Simulation summary

r²SCAN+SOC gives IrRhPt₁₀ (space group I4/mmm) (at 1.5 GPa) a theoretical bandgap energy of 0.0 eV.
HSE06 predicts that CaH₄O₂Br₂ (space group C2/m) has a theoretical bandgap energy of 6.2 eV.
vdW-DF-C09 predicts that SrTaO₂ (space group C2/m) has a theoretical bandgap energy of 0.0 eV.
GW (G₀W₀@HSE06) gives NaLaIn₂Cl₆ (space group R3) a theoretical bandgap energy of 6.0 eV.
revTPSS predicts that Mg₂Hg₂Se₃Te (space group R3m) has a theoretical bandgap energy of 0.2 eV.
r²SCAN predicts that GaSH (space group P6̄m2) has a theoretical bandgap energy of 0.0 eV.
LDA gives Li2AgCl3 (space group Immm) a theoretical bandgap energy of 2.3 eV.
HSE06 gives RbTlCuAuI₄ (space group C2) (-1% [100] uniaxial strain) (remark: doubtful: the k-points may have missed a band edge, or a crossing of bands) a theoretical bandgap energy of 3.8 eV.
vdW-DF2 predicts that SrGe₄Se₂S₃ (space group Immm) has a theoretical bandgap energy of 1.1 eV.
r²SCAN+SOC gives YLu₃Zr₂P₆ (space group Amm2) ((010) biaxial strain, ε = -1.5%) a theoretical bandgap energy of 0.0 eV.
PBEsol predicts that SrTe (space group P63/mmc) has a theoretical bandgap energy of 1.7 eV. Experimentally, SrTe (Fm-3m) has a smallest direct gap of 3.6 eV (optical spectroscopy).
BEEF-vdW predicts that CsKAsH (space group P3m1) (at the lattice parameters of CsKPH) has a theoretical bandgap energy of 0.7 eV.
PBEsol predicts that fcc Ir (+0.8% [110] uniaxial strain) has a theoretical bandgap energy of 0.0 eV. Experiment gives unstrained Ir (Fm-3m) a band gap of 0 eV (a metal, no gap).
vdW-DF3-opt1 gives CdZn₃Se₂STe (space group Cm) a theoretical bandgap energy of 0.7 eV.
r²SCAN0 gives SbSI (space group P3m1) a theoretical bandgap energy of 2.8 eV. As measured, SbSI (paraelectric, Pnma) has an optical gap of 1.95 eV (300 K, optical absorption edge).
r²SCAN gives TbCuP2 (space group I-4m2) a theoretical bandgap energy of 0.0 eV.